Calculated properties

MACE-MPA-0 (machine-learned potential) predicts that V3Ni2 (C2/c, No. 15) has an atomic volume of 12.3 Å³ per atom. PET-MAD-S 1.6 (machine-learned potential) predicts that Pb3SnSe2Te2 (R3m, No. 160) has an atomic volume of 31.8 Å³ per atom. GGA-PBEsol gives iron cyanamide (FeCN2) (P-6m2, No. 187) an atomic volume of 9.7 Å³ per atom. Experimentally, FeCN2 (P63/mmc) has a volume of 10.87 Å³/atom (293 K, diffraction). vdW-DF-C09 predicts that LiTaO2 (P63/mmc, No. 194) has an atomic volume of 9.5 Å³ per atom. HSE gives Ca2MgAg4Al3 (P-4m2) an atomic volume of 21.8 Å³ per atom. HSE predicts that KInF3 (R3, No. 146) has an atomic volume of 19.9 Å³ per atom. PET-OMAD-S (machine-learned potential) predicts that In7PAs2Sb4 (R3m, No. 160) has an atomic volume of 31.4 Å³ per atom. GGA-PBEsol gives Y4HfZr3O14 (R-3m, No. 166) ((0001) in-plane biaxial strain of +3%) an atomic volume of 13.4 Å³ per atom.